Calculated properties

| compound | space group | case | functional | remark | mean atomic volume [A^3/atom] | experiment |
|---|---|---|---|---|---|---|
| tetragonal Ag3In | No. 139 | - | r²SCAN+rVV10 | - | 18.0 | Ag3In (Pm-3m): volume 17.79 Å³/atom (diffraction) |
| Cs2BrClF2 | I4mm | - | PBEsol | - | 29.1 | - |
| cubic Fe4Nb3Sb4V | No. 215 | - | PBEsol | - | 16.7 | - |
| monoclinic SSe5W2Zr | No. 8 | - | r²SCAN+rVV10 | - | 22.1 | - |
| tetragonal CaNPd | No. 123 | - | PBEsol | - | 15.9 | - |
| NbW3Mo6 | Amm2 | - | PBEsol | doubtful: it relaxed to a cell whose proportions differ from the given one's by over 8% | 15.6 | - |
| tetragonal Ge4Nb3TiZr4 | No. 121 | - | PBEsol | - | 18.0 | - |
| Sr6Mg3Zn2Cu | Cmmm | - | r2SCAN | - | 32.4 | - |
| monoclinic As2Ga2InSb | No. 8 | - | LDA | - | 26.2 | - |
| orthorhombic Fe2IrRuSn4Sr2 | No. 21 | - | PBEsol | - | 21.7 | - |
| tetragonal Au3Hf2Mg | No. 123 | under 2.5 GPa | HSE06 | - | 18.5 | - |
| monoclinic O | No. 12 | - | r²SCAN+D3(BJ) | doubtful | 11.6 | - |
| monoclinic GeMnPdSiSr | No. 5 | - | r2SCAN | - | 19.3 | - |
| monoclinic Br2Cl2Pt | No. 10 | - | r²SCAN+D3(BJ) | doubtful | 24.3 | - |
| tetragonal BaC2Fe2 | No. 139 | - | HSE06 | - | 13.6 | - |
| cubic AlFeMnW | No. 216 | (001) plane strained biaxially by +1% | r²SCAN+rVV10 | - | 12.4 | - |
| trigonal BaILuO6 | No. 149 | - | HSE06 | - | 16.6 | - |
| Ru3Co2Al5 | P4/mmm | - | optB88-vdW | - | 12.8 | - |
| rhombohedral BePb2Te5Zn2 | No. 160 | - | HSE06 | - | 33.3 | - |
| rhombohedral Ag6N2O6SSe | No. 146 | - | HSE06 | - | 15.4 | - |
| cristobalite-type NOP | No. 24 | - | r2SCAN | - | 12.4 | - |
| monoclinic OP2Zr2 | No. 12 | (100) plane strained biaxially by -1% | r²SCAN+SOC | - | 18.7 | - |
| L10 MnPd | - | - | HSEsol | - | 14.9 | volume 14.84 Å³/atom (diffraction) |
| cubic AlCuPdZn | No. 216 | - | HSE06 | - | 13.7 | - |
| hexagonal ordered Ti2In0.5Al0.5 | No. 187 | - | SOGGA11 | - | 18.4 | - |
| Ti3Pt | Pm-3n | at 3 GPa | r²SCAN+SOC | - | 15.5 | Ti3Pt (Pm-3n) at ambient pressure: volume 15.91 Å³/atom (diffraction) |
| SrPdGe3 | I4mm | - | LDA | - | 19.8 | - |
| triclinic KSe3Sn | No. 2 | - | r²SCAN+D3(BJ) | - | 30.6 | - |
| InSnI2Br | Cm | - | PET-MAD-S 1.6 (machine-learned potential) | - | 41.0 | - |
| monoclinic CsKO3Sn2 | No. 5 | - | MACE-MPA-0 (machine-learned potential) | - | 26.1 | - |
| orthorhombic InLaO3 | No. 74 | - | rSCAN | - | 14.1 | InLaO3 (Pnma): volume 13.97 Å³/atom (295 K, diffraction) |
| orthorhombic AuLiO2 | No. 63 | - | HSE06 | - | 13.0 | - |